Calculated properties

ZrSe$_2$ (space group P$\bar{3}$m1) | PBE+rVV10L | volume per atom: 25.6 Å^3/atom
SiGe$_{11}$ (space group P3m1) | GFN1-xTB (tight binding) | isotropic shear modulus μ (Hill approximation): 32.48 GPa | VRH Young's modulus: 84.33 GPa | C11: 117.9 GPa | C12: 52.70 GPa | C13: 39.52 GPa | C33: 128.1 GPa
ordered Mg$_{0.5}$Cd$_{0.25}$Zn$_{0.25}$S (space group P4/mmm) | PBEsol | volume per atom: 17.7 Å^3/atom
InNi$_2$La$_2$ (space group P4/mbm), +2.25% shear strain between [100] and [001] | PBEsol | electronic density of states near the Fermi level (within about 0.2 eV): 0.654 states/eV per atom | strain-induced change in total energy: 1.398 meV/atom | σ$_{shear}$: 0.923 GPa
ZrGeSi2O8 (space group C2/m), +2.4% biaxial strain in the (001) plane | PET-OMAD-S (machine-learned potential) | strain-induced change in total energy: 13.00 meV/atom | average in-plane stress (σ$_{xx}$ + σ$_{yy}$)/2 (tensile > 0): 9.126 GPa
SnGe (space group F222) | PBEsol | longest Sn–X distance (X = first-shell neighbor): 3.039 angstrom
YNaC$_2$O$_6$ (space group C2) | MACE-MPA-0 (machine-learned potential) | lowest optical phonon frequency at Γ (imaginary shown as negative): 96.80 cm⁻¹
Pb$_3$C$_2$Ge (space group P3m1), +1.5% biaxial strain in the (0001) plane | PBE | volume per atom: 24.1 Å^3/atom
GaPO$_4$ (space group I$\bar{4}$), +3.6% uniaxial strain along [110], other dimensions held | HSE06@PBE | calculated bandgap: 6.74 eV; vs experiment: unstrained GaPO4 (P3121): band gap = 7.1 eV
SnNiRhMn (space group F$\bar{4}$3m) | revPBE | calculated bandgap: 0.00 eV
GeSi$_5$ (space group Imm2), +3% uniaxial strain along [001] | revPBE | lowest optical phonon frequency at Γ (imaginary shown as negative): 119.9 cm⁻¹
CoSi (space group P6$_3$/mmc) | SevenNet-l3i5 (machine-learned potential) | ΔE$_f$: 0.06 eV atom⁻¹; vs experiment: CoSi (P213): formation enthalpy = -100 kJ/mol (298 K)
SnPbSc$_2$O$_6$ (space group R3), +6.75% shear strain between [1-100] and [11-20] | MACE-MPA-0 (machine-learned potential) | strain-induced change in total energy: 11.16 meV/atom | σ$_{shear}$: 3.931 GPa
B$_2$NP (space group P$\bar{6}$m2) | rev-vdW-DF2 | volume per atom: 12.3 Å^3/atom
CuMn$_2$Ba$_2$O$_5$ (space group Cmmm) | PBE+U | lattice parameter a: 3.954 angstrom | unit-cell parameter b: 22.93 angstrom | lattice parameter c: 3.675 angstrom
GeBi$_2$Te$_4$, sheet, +1% uniaxial strain in its plane, at right angles to a shortest lattice vector, other dimensions held | HSE06@PBE | calculated smallest direct gap: 0.952 eV
ZrSnO4 (space group P-4m2) | GLLB-SC | calculated smallest direct gap: 3.889 eV
ZrTaCN (space group P3m1) | PET-OMat-S (machine-learned potential) (remark: without LO-TO splitting) | maximum zone-center phonon frequency (no LO-TO splitting): 599 cm⁻¹
SnCdTe$_2$ (space group Cmmm), +4.5% shear strain between [010] and [001] | PBE (remark: doubtful) | electronic density of states near the Fermi level (within about 0.4 eV): 0.217 states/eV per atom
AlIn$_5$P$_3$As$_3$ (space group P3m1), +5.4% shear strain between [11-20] and [1-100] | LDA (remark: doubtful: the gap is so narrow that the bands may be crossed or inverted) | calculated bandgap: 0.05 eV
Ta5N6 (space group P63/mcm), -0.5% uniaxial strain along [11-20] | PBE | strain-induced change in total energy: 0.405 meV/atom | uniaxial stress σ (positive in tension): -2.195 GPa
NiPdSi$_2$ (space group Pmn2$_1$), +1.8% shear strain between [001] and [100] | PBE | electronic density of states near the Fermi level (within about 0.2 eV): 0.309 states/eV per atom | strain-induced change in total energy: 1.220 meV/atom | σ$_{shear}$: 1.591 GPa
Na3GaF6 (space group Fm-3m), on the lattice of Na3InF6 | AM05 (remark: doubtful) | directionally averaged hole effective mass (harmonic mean): 4.023 m_0
Mo$_4$Ru (space group I4/mmm), at 1.5 GPa | SevenNet-0 (machine-learned potential) (remark: doubtful: it relaxed to a cell whose proportions differ from the given one's by over 8%) | volume per atom: 15.6 Å^3/atom